Pt1 Rh1 in No. 123, under biaxial strain of +1.6% in the (110) plane
functional: PBEsol
average DOS within approximately ±0.2 eV of the Fermi level: 1.775 states/eV per atom
elastic strain energy: 8.129 meV per atom
average of the two in-plane principal stresses (tension taken as positive): 5.687 GPa

cubic lead zirconium oxide in No. 221
functional: PBEsol
conduction-band effective mass: 0.27 m_0

K2IrMoO6 in P4/mmm
functional: PET-OMat-S (machine-learned potential)
B0: 162 GPa

In1 N3 Sc1 Y1 in No. 156
functional: r²SCANh
theoretical Eg (direct): 3.152 eV

C in Fd-3m, -1% biaxial strain in the (001) plane
functional: PBEsol
directionally averaged hole effective mass (harmonic mean): 0.337 m_0
elastic strain energy: 4.333 meV per atom
average of the two in-plane principal stresses (tension taken as positive): -12.17 GPa
experimental value: C (diamond, Fd-3m): hole mass = 1.1 m_e (single crystal, 1e+16 carriers per cm³, 300 K, type IIb, p-type, optical)

baddeleyite (zirconium oxide), -1.5% [010] uniaxial strain
functional: PBEsol
mean atomic volume: 11.6 Å³/atom
experimental value: unstrained ZrO2 (P21/c): volume = 11.73 Å³/atom (298 K, diffraction)

1T-niobium(IV) selenide
functional: PBE+D3(BJ)
average DOS within approximately ±0.2 eV of the Fermi level: 0.545 states/eV per atom
average band velocity magnitude at EF: 5.167 10⁵ m/s

half-Heusler yttrium palladium bismuthide
functional: r²SCAN
ν (Hill average): 0.292
vL (polycrystal): 3.977 km s⁻¹
polycrystalline shear wave velocity: 2.155 km s⁻¹
θD from the mean sound velocity: 245.1 K

Ga2 O6 Pb1 Sr1 in No. 148, at p = 3 GPa
functional: r²SCAN
remark: doubtful
directionally averaged hole effective mass (harmonic mean): 2.220 m_0

Al1 Ga1 In4 S6, two-dimensional structure
functional: MACE-MPA-0 (machine-learned potential)
formation energy: -0.62 eV atom⁻¹

Al2InGaO6 in P-6m2, on the lattice of Sc2InGaO6
functional: HSE06
theoretical band-gap energy: 2.61 eV

ordered Al₀.₂₅In₀.₅Ga₀.₂₅As₀.₅P₀.₅ in No. 25
functional: PBEsol
theoretical density: 4.655 g/cm³
mean nearest-neighbour (NN) spacing: 2.450 Å
lattice parameter a: 4.085 Å
b-axis length: 8.117 Å
lattice constant c: 5.789 Å
average distance from the P site to its 4 nearest neighbors: 2.471 Å

CsCl-type LaHg in No. 221, under biaxial strain of +1.5% in the (001) plane
functional: r²SCAN
mean atomic volume: 29.9 Å³/atom
experimental value: unstrained LaHg (Pm-3m): volume = 28.25 Å³/atom (diffraction)

titania-II in No. 60
functional: WC
theoretical Eg (direct): 2.692 eV
experimental value: TiO2 (anatase, I41/amd): smallest direct gap = 3.5 eV

ordered Ga₀.₂₅Al₀.₇₅P₀.₇₅As₀.₂₅ in No. 160, -1.2% [0001] uniaxial strain
functional: GFN1-xTB (tight binding)
elastic strain energy: 1.185 meV per atom
uniaxial stress σ (positive in tension): -1.445 GPa

CABB (Cs₂AgBiBr₆) in No. 225, biaxially strained by -2.4% in the (001) plane, cell otherwise fixed
functional: HSE06
theoretical band-gap energy: 1.87 eV
experimental value: unstrained Cs2AgBiBr6 (cubic double perovskite, Fm-3m): band gap = 2.22 eV (powder, UV-Vis absorption)

cobalt pentlandite (Co₉S₈), -2% [001] uniaxial strain
functional: r²SCAN
theoretical density: 5.751 g/cm³
mean nearest-neighbour (NN) spacing: 2.118 Å
distance from cobalt to the closest atom in its first coordination shell: 2.073 Å
distance from Co to its farthest first-shell neighbor: 2.460 Å
strain averaged over the two transverse directions: 0.559 %
experimental value: unstrained Co9S8 (Fm-3m): density = 5.321 g/cm³ (pycnometry)

PbSiP2 in P3m1, +1.6% biaxial strain in the (0001) plane
functional: PBE+D3
mean atomic volume: 26.9 Å³/atom

CrNiP2 in P-3m1
functional: PBEsol
average DOS within approximately ±0.2 eV of the Fermi level: 0.527 states/eV per atom
average band velocity magnitude at EF: 2.813 10⁵ m/s

Ge2 Se3 Sn1 in No. 8, sheared by +4.5% between the [001] and [010] axes
functional: PET-OMAD-S (machine-learned potential)
elastic strain energy: 1.350 meV per atom
τ_shear: 0.385 GPa

Ge1 V3 in No. 221, in the unit cell of Nb₃Ge
functional: LDA
remark: doubtful
average band velocity magnitude at EF: 1.642 10⁵ m/s

high cristobalite (silicon dioxide), -1.2% [001] uniaxial strain
functional: PET-OMAD-S (machine-learned potential)
mean atomic volume: 17.1 Å³/atom
experimental value: unstrained SiO2 (Fd-3m): volume = 15.04 Å³/atom (diffraction)

Co1 Cu1 Ni1 in No. 107
functional: AM05
average DOS within approximately ±0.2 eV of the Fermi level: 0.886 states/eV per atom
average band velocity magnitude at EF: 3.175 10⁵ m/s
DOS spin polarization near EF: -62.70 %
max. atomic spin moment ms: 1.568 Bohr magnetons

C1 Fe1 Mn2 Sn1 in No. 123, uniaxial [100] strain of +3%, laterally clamped
functional: PBE
average DOS within approximately ±0.2 eV of the Fermi level: 0.875 states/eV per atom
DOS spin polarization near EF: -20.18 %
max. atomic spin moment ms: 1.782 Bohr magnetons
elastic strain energy: 8.880 meV per atom
uniaxial stress σ (positive in tension): 7.989 GPa

MgZn5O6 in P-3m1, -2% uniaxial strain along [11-20]
functional: PBE
conduction-band effective mass: 0.20 m_0

GeSiCSn in R3m
functional: rev-vdW-DF2
lattice parameter a: 3.105 Å
lattice constant c: 25.41 Å
theoretical density: 5.436 g/cm³
mean nearest-neighbour (NN) spacing: 2.148 Å

C5 Si4 Ta1 in No. 156
functional: PET-MAD-S 1.6 (machine-learned potential)
formation energy: -0.21 eV atom⁻¹

Hf1 N2 V1 in No. 187
functional: PBEsol
remark: without LO-TO splitting
maximum zone-center phonon frequency (no LO-TO splitting): 663 1/cm

Ir2PtNiSi4 in Pm
functional: PBEsol
distance from platinum to the closest atom in its first coordination shell: 2.387 Å
distance from Pt to its farthest first-shell neighbor: 2.950 Å

ordered Hf₀.₅Zr₀.₅O₂ in No. 115, -1.5% [001] uniaxial strain
functional: AM05
mean atomic volume: 10.8 Å³/atom

La2ScRuO6 in P4/mmm, at 3 GPa
functional: PBEsol
total magnetic moment per atom: 0.06 μB/atom

C3Si2 in R3m, +0.5% biaxial strain in the (0001) plane
functional: PBEsol
lattice strain perpendicular to the (0001) planes: -0.112 %